{"formula": "K4Tl2PbHg8CdS16", "sg": "F222", "xc": "r2SCAN", "formation energy [eV atom⁻¹]": -0.53}
{"formula": "SrO", "sg": "P63/mmc", "xc": "r2SCAN", "formation energy [eV atom⁻¹]": -2.93, "experimental value": "SrO (NaCl type, Fm-3m): formation enthalpy -592 kJ/mol (298 K)"}
{"formula": "TiInSc7Mg2Te14Se2", "sg": "R3m", "xc": "r2SCAN+rVV10", "formation energy [eV atom⁻¹]": -1.25}
{"formula": "TiBa2O4", "sg": "P2_1/c", "xc": "r2SCAN+U", "formation energy [eV atom⁻¹]": -3.30, "experimental value": "formation enthalpy -2243 kJ/mol"}